DFT results

1. LaCrGe3 [No. 194], (11-20) plane strained biaxially by +3%: PBE volume 20.1 A^3/atom [measured: unstrained LaCrGe3 (P63/mmc): volume 19.20 Å³/atom (295 K, diffraction)]
2. BaFCl [No. 216], external pressure of 8 GPa: PET-MAD-S 1.6 (machine-learned potential) volume 23.4 A^3/atom [measured: BaFCl (P4/nmm) at ambient pressure: volume 23.56 Å³/atom (diffraction)]
3. CuAlTe2 [No. 38]: PBE+D3(BJ) volume 24.0 A^3/atom
4. ErSi2 [P6/mmm]: MACE-MPA-0 (machine-learned potential) volume 18.8 A^3/atom